Computed values

1. GeMnO4 in #65: hybrid HSE06, Reuss's bound at 300 K HSE06 bulk modulus (Reuss average) at 300 K 243.6 GPa
2. orthorhombic GeMgN2 in #33: HSE06 calculated direct band gap 4.18 eV, calculated fundamental gap including spin–orbit effects 4.17 eV, mass density 4.43 g cm⁻³, energy relative to competing phases -249 meV atom⁻¹ [measured: density 4.41 g/cm³ (X-ray density, X-ray powder diffraction); GeMgN2 (Pna21): band gap 4.28 eV (film, optical transmittance)]
3. BaFe2Ge2 in I4/mmm: r2SCAN largest site-resolved magnetic moment 2.77 μ_B, saturation magnetisation μ_0M_s 0.00 T, magnitude of the spin polarization at the Fermi level 0.00 %, energy of the lowest non-ferromagnetic order relative to the ferromagnetic state -97 meV per magnetic atom
4. Ag3Pb2Sn3P6 (silver lead tin phosphide) in #217: r2SCAN volume 23.8 Å^3/atom
5. AgCuO2 in C2/m: Boltzmann equation in r2SCAN+U coherence fraction κ_C/κ_L at 300 K (r2SCAN+U, BTE) 1.51 %, mean phonon Γ/ω at 300 K (r2SCAN+U BTE) 2.61 %
6. CaNdO2 in I41/amd: r2SCAN volume 14.9 Å^3/atom
7. D022 Al3Ta in #139: r2SCAN bulk modulus B_0 143 GPa
8. Ba3AlO4F in Pnma, (010) surface: r2SCAN surface energy per unit area 0.62 J m⁻²
9. KO6SrTaTi in #216: r2SCAN optical dielectric constant calculated with r2SCAN 5.29
10. RbNiO2 (rubidium nickel oxide) in #12, temperature: 300: Boltzmann equation in r2SCAN+U mean phonon Γ/ω at 300 K (r2SCAN+U BTE) 3.32 %, coherence fraction κ_C/κ_L at 300 K (r2SCAN+U, BTE) 3.95 %
11. Al2Cu2SeTe3 in #42, carriers: electrons: a thermal average over PBEsol's bands (fitted to HSE06's, with spin-orbit coupling) conduction-band conductivity mass m*_σ based on HSE06 band energies 0.257 m0
12. YBiCl6 (yttrium bismuth chloride) in #146: PBEsol volume 33.5 Å^3/atom